Q: What does DD-r2SCANH give for Na6Si3OS8 (P2_1/c) (at the r²SCAN equilibrium geometry)?
A: The calculated E_g (direct) is 5.99 eV.

Task: estimate the r2SCAN+rVV10, Reuss's bound at 300 K result for rock-salt LaS (Fm-3m).
Answer: incompressibility 84 GPa
When it is measured, the bulk modulus is 89 GPa (powder, synchrotron X-ray diffraction in a diamond anvil cell).

Task: estimate the PBE0 result for Ga2EuSe4 (Fddd).
Answer: lattice parameter a 12.821 Å, b 21.492 Å and c-axis length 21.881 Å
Measurements on it find a = 12.736, b = 21.336, c = 21.579 Å (diffraction, on the paper's own axes).

Task: estimate the BEEF-vdW, with its ensemble's spread result for MnSn2 (I4/mcm).
Answer: ΔE_f 0.02 eV per atom
As measured, it has a formation enthalpy of -27.4 kJ/mol, or -0.0947 eV/atom (tetragonal, 298 K).

Q: What does DD-r2SCANH give for SmK3As2S8 (C2/c) (structure from r2SCAN with the rVV10 vdW correction) (remark: 4f levels left out)?
A: The calculated E_g (direct) is 3.79 eV.
As measured, it has a band gap of 2.2 eV (UV/vis/NIR spectroscopy).

Q: What does PBE0 give for NaB3O5 (P2_1/c)?
A: The calculated E_g (direct) is 7.80 eV.

Q: What does DFT-PBE give for C14 Laves phase Mn2Hf?
A: The ΔE_f is -0.24 eV per atom.
Measurements on it find a formation enthalpy of -61 kJ/mol (give or take 0.021, by direct synthesis calorimetry).

Q: What does QSGW with the vertex give for rutile SnO2 (P42/mnm) (on the r2SCAN structure)?
A: The calculated E_g (direct) is 4.08 eV.
Experiment gives SnO2 (P42/mnm) a band gap of 3.6 eV (300 K, optical).

Task: estimate the rev-vdW-DF2 result for sillenite-type TiBi12O20.
Answer: isotropic modulus of rigidity 32.3 GPa, polycrystalline Young's modulus E 81.9 GPa, isotropic Poisson ratio ν 0.267, elastic tensor component C11 122 GPa, elastic tensor component C12 27.1 GPa and elastic tensor component C13 27.1 GPa
As measured, TiBi12O20 (I23) has a C11 of 125 GPa (295 K) and a C12 of 26 GPa (295 K, piezoelectric resonance).

Q: What does r2SCAN+D4 give for Y3Fe5O12 (Ia-3d)?
A: The elastic tensor component C33 is 271 GPa, the elastic tensor component C44 is 75.0 GPa and the elastic tensor component C66 is 75.0 GPa.
Experimentally, Y3Fe5O12 (Ia-3d) has a C44 of 76.6 GPa (298 K, ultrasonic velocities).

Q: What does vdW-DF2 give for Tl2TeBr6 (P4/mnc)?
A: The lattice parameter a is 7.588 Å and the c-axis length is 11.538 Å.
Measurements on it find a = 7.468 Å (X-ray powder diffraction).

Q: What does r2SCAN+rVV10 give for AlTa4C3 (P6_3/mmc)?
A: The isotropic modulus of rigidity is 161 GPa, the polycrystalline Young's modulus E is 400 GPa, the isotropic Poisson ratio ν is 0.239, the elastic tensor component C11 is 494 GPa, the elastic tensor component C12 is 138 GPa and the elastic tensor component C13 is 146 GPa.
Experimentally, it has a shear modulus of 132 GPa, a Young's modulus of 324 GPa (β, 413 MAX phase) and a Poisson's ratio of 0.23 (β).